Simulation summary

Formula; Space group; System; Method; Remark; Result; measured
Lu2O2(O2); C2/m, monoclinic; -; DFT (r2SCAN); -; "largest eigenvalue of κ_lat (r2SCAN, phonon BTE, T = 300 K) 22.57 W/mK; κ_L(isotopically pure)/κ_L(natural) − 1 (r2SCAN, 300 K) 0 %"; -
ZrSn2O6; P42/mnm, tetragonal; temperature: 300; DFT (r2SCAN); -; "largest eigenvalue of κ_lat (r2SCAN, phonon BTE, T = 300 K) 29.67 W/mK; average LTC at room temperature excluding isotope scattering, from r2SCAN Boltzmann transport calculations 26.01 W/mK; Γ_4ph/Γ_total of heat-carrying phonons at room temperature (r2SCAN, BTE) 4.0 %; κ-weighted median phonon MFP (r2SCAN, BTE, 300 K) 79.0 nm; lattice thermal conductivity along the a axis at room temperature from the Boltzmann transport equation with r2SCAN 22.76 W/mK; phonon thermal conductivity along b at room temperature from r²SCAN Boltzmann transport calculations 22.76 W/mK"; -
BeSiS3; P42/mnm, tetragonal; temperature: 300; r2SCAN+rVV10; -; "largest eigenvalue of κ_lat (r2SCAN, phonon BTE, T = 300 K) 21.20 W/mK; average LTC at room temperature excluding isotope scattering, from r2SCAN Boltzmann transport calculations 19.19 W/mK; Γ_4ph/Γ_total of heat-carrying phonons at room temperature (r2SCAN, BTE) 5.8 %; κ-weighted median phonon MFP (r2SCAN, BTE, 300 K) 68.4 nm; lattice thermal conductivity along the a axis at room temperature from the Boltzmann transport equation with r2SCAN 17.41 W/mK; phonon thermal conductivity along b at room temperature from r²SCAN Boltzmann transport calculations 17.41 W/mK"; -
Ag2Te17; C2, monoclinic; temperature: 300; r2SCAN+rVV10; -; "largest eigenvalue of κ_lat (r2SCAN, phonon BTE, T = 300 K) 0.69 W/mK; average LTC at room temperature excluding isotope scattering, from r2SCAN Boltzmann transport calculations 0.54 W/mK; Γ_4ph/Γ_total of heat-carrying phonons at room temperature (r2SCAN, BTE) 16.5 %; κ-weighted median phonon MFP (r2SCAN, BTE, 300 K) 13.5 nm; lattice thermal conductivity along the a axis at room temperature from the Boltzmann transport equation with r2SCAN 0.47 W/mK; phonon thermal conductivity along b at room temperature from r²SCAN Boltzmann transport calculations 0.44 W/mK"; -
Ba2CrOsO6; Fm-3m, cubic; temperature: 300; DFT (r2SCAN); without scattering by spins; "largest eigenvalue of κ_lat (r2SCAN, phonon BTE, T = 300 K) 10.24 W/mK; average LTC at room temperature excluding isotope scattering, from r2SCAN Boltzmann transport calculations 10.32 W/mK; lattice thermal conductivity along the a axis at room temperature from the Boltzmann transport equation with r2SCAN 10.24 W/mK; phonon thermal conductivity along b at room temperature from r²SCAN Boltzmann transport calculations 10.24 W/mK; lattice thermal conductivity κ_L in the c direction at room temperature from the phonon BTE with the r2SCAN functional 10.24 W/mK"; -
Mg2Mn3Mo5N10; R3m; temperature: 300; DFT (r2SCAN); without scattering by spins; "largest eigenvalue of κ_lat (r2SCAN, phonon BTE, T = 300 K) 28.74 W/mK; average LTC at room temperature excluding isotope scattering, from r2SCAN Boltzmann transport calculations 24.65 W/mK; lattice thermal conductivity along the a axis at room temperature from the Boltzmann transport equation with r2SCAN 28.74 W/mK; phonon thermal conductivity along b at room temperature from r²SCAN Boltzmann transport calculations 28.74 W/mK; lattice thermal conductivity κ_L in the c direction at room temperature from the phonon BTE with the r2SCAN functional 7.34 W/mK"; -
Cs3CdGaS4; P212121, orthorhombic; temperature: 300; DFT (r2SCAN); -; "largest eigenvalue of κ_lat (r2SCAN, phonon BTE, T = 300 K) 0.48 W/mK; average LTC at room temperature excluding isotope scattering, from r2SCAN Boltzmann transport calculations 0.33 W/mK; Γ_4ph/Γ_total of heat-carrying phonons at room temperature (r2SCAN, BTE) 13.1 %; κ-weighted median phonon MFP (r2SCAN, BTE, 300 K) 4.9 nm; lattice thermal conductivity along the a axis at room temperature from the Boltzmann transport equation with r2SCAN 0.24 W/mK; phonon thermal conductivity along b at room temperature from r²SCAN Boltzmann transport calculations 0.48 W/mK"; -
AlSnGeSb; R3m; temperature: 300; r2SCAN+rVV10; -; "largest eigenvalue of κ_lat (r2SCAN, phonon BTE, T = 300 K) 28.08 W/mK; average LTC at room temperature excluding isotope scattering, from r2SCAN Boltzmann transport calculations 27.58 W/mK; Γ_4ph/Γ_total of heat-carrying phonons at room temperature (r2SCAN, BTE) 14.1 %; κ-weighted median phonon MFP (r2SCAN, BTE, 300 K) 191.8 nm; lattice thermal conductivity along the a axis at room temperature from the Boltzmann transport equation with r2SCAN 28.08 W/mK; phonon thermal conductivity along b at room temperature from r²SCAN Boltzmann transport calculations 28.08 W/mK"; -
Ag2MgSiTe4; I-42m, tetragonal; temperature: 300; r2SCAN+rVV10; -; "largest eigenvalue of κ_lat (r2SCAN, phonon BTE, T = 300 K) 1.09 W/mK; average LTC at room temperature excluding isotope scattering, from r2SCAN Boltzmann transport calculations 0.98 W/mK; Γ_4ph/Γ_total of heat-carrying phonons at room temperature (r2SCAN, BTE) 28.1 %; κ-weighted median phonon MFP (r2SCAN, BTE, 300 K) 10.8 nm; lattice thermal conductivity along the a axis at room temperature from the Boltzmann transport equation with r2SCAN 1.09 W/mK; phonon thermal conductivity along b at room temperature from r²SCAN Boltzmann transport calculations 1.09 W/mK"; -
MnGe2O6; P42/mnm, tetragonal; temperature: 300, grain: 20; DFT (r2SCAN); without scattering by spins; "largest eigenvalue of κ_lat (r2SCAN, phonon BTE, T = 300 K) 44.08 W/mK; average LTC at room temperature excluding isotope scattering, from r2SCAN Boltzmann transport calculations 37.26 W/mK; lattice thermal conductivity along the a axis at room temperature from the Boltzmann transport equation with r2SCAN 31.45 W/mK; phonon thermal conductivity along b at room temperature from r²SCAN Boltzmann transport calculations 31.45 W/mK; lattice thermal conductivity κ_L in the c direction at room temperature from the phonon BTE with the r2SCAN functional 44.08 W/mK"; -
PtTiO4; I41md, tetragonal; temperature: 300; DFT (r2SCAN); -; "largest eigenvalue of κ_lat (r2SCAN, phonon BTE, T = 300 K) 16.50 W/mK; average LTC at room temperature excluding isotope scattering, from r2SCAN Boltzmann transport calculations 14.98 W/mK; Γ_4ph/Γ_total of heat-carrying phonons at room temperature (r2SCAN, BTE) 5.8 %; κ-weighted median phonon MFP (r2SCAN, BTE, 300 K) 65.3 nm; lattice thermal conductivity along the a axis at room temperature from the Boltzmann transport equation with r2SCAN 14.12 W/mK; phonon thermal conductivity along b at room temperature from r²SCAN Boltzmann transport calculations 14.12 W/mK"; -
LaGaTeO6; P312, trigonal; temperature: 300; DFT (r2SCAN); -; "largest eigenvalue of κ_lat (r2SCAN, phonon BTE, T = 300 K) 7.53 W/mK; average LTC at room temperature excluding isotope scattering, from r2SCAN Boltzmann transport calculations 7.21 W/mK; Γ_4ph/Γ_total of heat-carrying phonons at room temperature (r2SCAN, BTE) 4.0 %; κ-weighted median phonon MFP (r2SCAN, BTE, 300 K) 28.8 nm; lattice thermal conductivity along the a axis at room temperature from the Boltzmann transport equation with r2SCAN 7.53 W/mK; phonon thermal conductivity along b at room temperature from r²SCAN Boltzmann transport calculations 7.53 W/mK"; -
GeTeO5; C2/c; temperature: 300, grain: 20; DFT (r2SCAN); -; "largest eigenvalue of κ_lat (r2SCAN, phonon BTE, T = 300 K) 17.92 W/mK; average LTC at room temperature excluding isotope scattering, from r2SCAN Boltzmann transport calculations 13.01 W/mK; Γ_4ph/Γ_total of heat-carrying phonons at room temperature (r2SCAN, BTE) 8.3 %; κ-weighted median phonon MFP (r2SCAN, BTE, 300 K) 64.0 nm; lattice thermal conductivity along the a axis at room temperature from the Boltzmann transport equation with r2SCAN 10.17 W/mK; phonon thermal conductivity along b at room temperature from r²SCAN Boltzmann transport calculations 10.35 W/mK"; -
Cs2BeGeTe4; Cc, monoclinic; -; r2SCAN+rVV10; -; largest eigenvalue of κ_lat (r2SCAN, phonon BTE, T = 300 K) 0.63 W/mK; -
MgNb4O10; P1, triclinic; -; DFT (r2SCAN); -; largest eigenvalue of κ_lat (r2SCAN, phonon BTE, T = 300 K) 7.38 W/mK; -
majindeite (Mg2Mo3O8); -; temperature: 300; DFT (r2SCAN); -; "largest eigenvalue of κ_lat (r2SCAN, phonon BTE, T = 300 K) 22.47 W/mK; average LTC at room temperature excluding isotope scattering, from r2SCAN Boltzmann transport calculations 19.98 W/mK; Γ_4ph/Γ_total of heat-carrying phonons at room temperature (r2SCAN, BTE) 1.8 %; κ-weighted median phonon MFP (r2SCAN, BTE, 300 K) 77.5 nm; lattice thermal conductivity along the a axis at room temperature from the Boltzmann transport equation with r2SCAN 22.47 W/mK; phonon thermal conductivity along b at room temperature from r²SCAN Boltzmann transport calculations 22.47 W/mK"; -
alpha-PbO2-type germanium dioxide; Pbcn, orthorhombic; temperature: 300, grain: 20; DFT (r2SCAN); -; "largest eigenvalue of κ_lat (r2SCAN, phonon BTE, T = 300 K) 31.23 W/mK; average LTC at room temperature excluding isotope scattering, from r2SCAN Boltzmann transport calculations 30.07 W/mK; Γ_4ph/Γ_total of heat-carrying phonons at room temperature (r2SCAN, BTE) 1.8 %; κ-weighted median phonon MFP (r2SCAN, BTE, 300 K) 77.3 nm; lattice thermal conductivity along the a axis at room temperature from the Boltzmann transport equation with r2SCAN 30.33 W/mK; phonon thermal conductivity along b at room temperature from r²SCAN Boltzmann transport calculations 25.15 W/mK"; GeO2 (P42/mnm): thermal conductivity 52.9 W/(m K) (film, 1100 nm, along c, 300 K, time-domain thermoreflectance)
huntite (CaMg3(CO3)4); -; temperature: 300; DFT (r2SCAN); -; "largest eigenvalue of κ_lat (r2SCAN, phonon BTE, T = 300 K) 3.10 W/mK; average LTC at room temperature excluding isotope scattering, from r2SCAN Boltzmann transport calculations 3.13 W/mK; Γ_4ph/Γ_total of heat-carrying phonons at room temperature (r2SCAN, BTE) 39.0 %; κ-weighted median phonon MFP (r2SCAN, BTE, 300 K) 5.1 nm; lattice thermal conductivity along the a axis at room temperature from the Boltzmann transport equation with r2SCAN 3.10 W/mK; phonon thermal conductivity along b at room temperature from r²SCAN Boltzmann transport calculations 3.10 W/mK"; -
K3LiSi4; Pnma; temperature: 300; DFT (r2SCAN); -; "largest eigenvalue of κ_lat (r2SCAN, phonon BTE, T = 300 K) 0.59 W/mK; average LTC at room temperature excluding isotope scattering, from r2SCAN Boltzmann transport calculations 0.57 W/mK; Γ_4ph/Γ_total of heat-carrying phonons at room temperature (r2SCAN, BTE) 11.0 %; κ-weighted median phonon MFP (r2SCAN, BTE, 300 K) 8.0 nm; lattice thermal conductivity along the a axis at room temperature from the Boltzmann transport equation with r2SCAN 0.59 W/mK; phonon thermal conductivity along b at room temperature from r²SCAN Boltzmann transport calculations 0.58 W/mK"; -
calcite-type aluminum orthoborate; R-3c, rhombohedral; temperature: 300, grain: 20; DFT (r2SCAN); -; "largest eigenvalue of κ_lat (r2SCAN, phonon BTE, T = 300 K) 45.22 W/mK; average LTC at room temperature excluding isotope scattering, from r2SCAN Boltzmann transport calculations 44.97 W/mK; Γ_4ph/Γ_total of heat-carrying phonons at room temperature (r2SCAN, BTE) 3.3 %; κ-weighted median phonon MFP (r2SCAN, BTE, 300 K) 36.7 nm; lattice thermal conductivity along the a axis at room temperature from the Boltzmann transport equation with r2SCAN 45.22 W/mK; phonon thermal conductivity along b at room temperature from r²SCAN Boltzmann transport calculations 45.22 W/mK"; -
ZnBeSe2; I-42d, tetragonal; temperature: 300; r2SCAN+rVV10; -; "largest eigenvalue of κ_lat (r2SCAN, phonon BTE, T = 300 K) 18.78 W/mK; average LTC at room temperature excluding isotope scattering, from r2SCAN Boltzmann transport calculations 19.98 W/mK; Γ_4ph/Γ_total of heat-carrying phonons at room temperature (r2SCAN, BTE) 8.3 %; κ-weighted median phonon MFP (r2SCAN, BTE, 300 K) 176.9 nm; lattice thermal conductivity along the a axis at room temperature from the Boltzmann transport equation with r2SCAN 18.78 W/mK; phonon thermal conductivity along b at room temperature from r²SCAN Boltzmann transport calculations 18.78 W/mK"; -
Dy3GaO6; Cmc21; -; DFT (r2SCAN); -; largest eigenvalue of κ_lat (r2SCAN, phonon BTE, T = 300 K) 7.29 W/mK; -
Ca2Mg(CO3)3; P-3c1; -; DFT (r2SCAN); -; largest eigenvalue of κ_lat (r2SCAN, phonon BTE, T = 300 K) 3.29 W/mK; -
AgCu2TaTe4; P-42m, tetragonal; temperature: 300; DFT (r2SCAN); -; "largest eigenvalue of κ_lat (r2SCAN, phonon BTE, T = 300 K) 3.86 W/mK; average LTC at room temperature excluding isotope scattering, from r2SCAN Boltzmann transport calculations 3.43 W/mK; Γ_4ph/Γ_total of heat-carrying phonons at room temperature (r2SCAN, BTE) 10.4 %; κ-weighted median phonon MFP (r2SCAN, BTE, 300 K) 89.8 nm; lattice thermal conductivity along the a axis at room temperature from the Boltzmann transport equation with r2SCAN 3.86 W/mK; phonon thermal conductivity along b at room temperature from r²SCAN Boltzmann transport calculations 3.86 W/mK"; -